As measured, InBr (Cmcm) has a volume of 32.67 Å³/atom (diffraction). Within DFT-r2SCAN, InBr (space group Cmcm) is found to have an atomic volume of 32.5 A^3/atom.
In the lab, Ag2MoI4O14 (C2/c) shows a volume of 14.80 Å³/atom (293 K, diffraction). Ag2MoI4O14 (space group C2/c) was studied in BLYP, where its atomic volume equals 17.3 A^3/atom.
Experiment gives CaCO3 (R-3c) a volume of 12.27 Å³/atom (diffraction). Within revPBE, calcite CaCO3 (space group R-3c) is found to have an atomic volume of 13.1 A^3/atom.
As measured, SnSe2 (P-3m1) has a volume of 25.74 Å³/atom (diffraction). Within vdW-DF3-opt2, CdI2-type SnSe2 is found to have an atomic volume of 26.0 A^3/atom.
Experiment gives CuTe (Pmmn) a volume of 22.45 Å³/atom (diffraction). Within r²SCANh, orthorhombic CuTe is found to have an atomic volume of 23.7 A^3/atom.
When LaAg (Pm-3m) is measured, the volume is 26.58 Å³/atom (diffraction). CsCl-type LaAg (space group Pm-3m) was studied in r²SCAN+rVV10, where its atomic volume equals 27.2 A^3/atom.
In the lab, Co2SiO4 (Pnma) shows a volume of 10.56 Å³/atom (diffraction). Within revPBE+D3, olivine Co2SiO4 (remark: D3 may have made this false) is found to have an atomic volume of 10.5 A^3/atom.
colquiriite-type LiSrAlF6 was studied in RPBE, where its atomic volume equals 14.0 A^3/atom.
As measured, Mn3Al2Si3O12 (Ia-3d) has a volume of 9.81 Å³/atom (348 K, diffraction). Within AM05, spessartine garnet Mn3Al2Si3O12 is found to have an atomic volume of 9.8 A^3/atom.
Measurements on BiPS4 (Ibca) find a volume of 24.13 Å³/atom (diffraction). BiPS4 (space group Ibca) was studied in r²SCAN+D3, where its atomic volume equals 23.8 A^3/atom.
Measurements on SiS2 (Ibam) find a volume of 24.65 Å³/atom (diffraction). Within DFT-PBE, orthorhombic SiS2 is found to have an atomic volume of 33.1 A^3/atom.
When Sc5Pb3 (P63/mcm) is measured, the volume is 23.90 Å³/atom (diffraction). Sc5Pb3 (space group P63/mcm) was studied in revPBE+D3, where its atomic volume equals 23.2 A^3/atom.
Experimentally, Y2C (R-3m) has a volume of 22.71 Å³/atom (diffraction). Y2C electride (space group R-3m) was studied in DFT-r2SCAN, where its atomic volume equals 23.2 A^3/atom.
In experiments on Pd2MnSn (Fm-3m), the volume is 16.25 Å³/atom (diffraction). Within BLYP, Heusler Pd2MnSn is found to have an atomic volume of 17.6 A^3/atom.
Within DFT-HSE06, ErPdBi (space group F-43m) is found to have an atomic volume of 24.3 A^3/atom.
In experiments on LaOs2 (Fd-3m), the volume is 19.29 Å³/atom (diffraction). LaOs2 (space group P63/mmc) was studied in BEEF-vdW, where its atomic volume equals 19.6 A^3/atom.
Experimentally, HfB2 (P6/mmm) has a volume of 9.90 Å³/atom (diffraction). Within BLYP, AlB2-type HfB2 is found to have an atomic volume of 10.2 A^3/atom.
Experimentally, Eu2O2(SO4) (C2/c) has a volume of 12.36 Å³/atom (diffraction). Within BLYP, Eu2O2(SO4) (space group C2/c) is found to have an atomic volume of 13.3 A^3/atom.
As measured, RbF (Fm-3m) has a volume of 22.43 Å³/atom (diffraction). rock-salt RbF (space group Fm-3m) was studied in DFT-r2SCAN, where its atomic volume equals 22.7 A^3/atom.
In experiments on Nb3Au (Pm-3n), the volume is 17.73 Å³/atom (diffraction). Nb3Au (space group Pm-3n) was studied in r²SCAN0, where its atomic volume equals 17.6 A^3/atom.
In the lab, CdCr2Se4 (Fd-3m) shows a volume of 22.07 Å³/atom (diffraction). spinel CdCr2Se4 (space group Fd-3m) was studied in r²SCANh, where its atomic volume equals 22.5 A^3/atom.
Within AM05, zinc-blende GaSb (space group F-43m) is found to have an atomic volume of 28.7 A^3/atom.
Measurements on CoO (Fm-3m) find a volume of 9.71 Å³/atom (diffraction). rock-salt CoO (space group Fm-3m) was studied in HSEsol, where its atomic volume equals 9.3 A^3/atom.
Sc3CrO6 (space group R-3) was studied in revTPSS, where its atomic volume equals 11.4 A^3/atom.
As measured, GdScS3 (Pnma) has a volume of 21.24 Å³/atom (diffraction). Within vdW-DF-cx, GdScS3 (space group Pnma) is found to have an atomic volume of 20.9 A^3/atom.
Within optB86b-vdW, CaC2-type LuC2 is found to have an atomic volume of 12.6 A^3/atom.
In experiments on LuPO4 (I41/amd), the volume is 11.44 Å³/atom (298 K, diffraction). zircon-type LuPO4 (space group I41/amd) was studied in DFT-r2SCAN, where its atomic volume equals 11.5 A^3/atom.
cubic Rb2TeI6 was studied in DFT-PBE, where its atomic volume equals 47.2 A^3/atom.
Within r²SCAN0, Fe3Al (space group Fm-3m) is found to have an atomic volume of 12.8 A^3/atom.
When Pb7Bi4Se13 (C2/m) is measured, the volume is 28.80 Å³/atom (300 K, diffraction). Pb7Bi4Se13 (space group C2/m) was studied in BLYP (remark: it relaxed far from the starting structure), where its atomic volume equals 33.6 A^3/atom.
In the lab, Co2TiGa (Fm-3m) shows a volume of 12.50 Å³/atom (diffraction). Heusler Co2TiGa was studied in AM05, where its atomic volume equals 11.9 A^3/atom.
Experiment gives Sm2O3 (C2/m) a volume of 14.97 Å³/atom (diffraction). Within vdW-DF-cx, B-type Sm2O3 is found to have an atomic volume of 14.8 A^3/atom.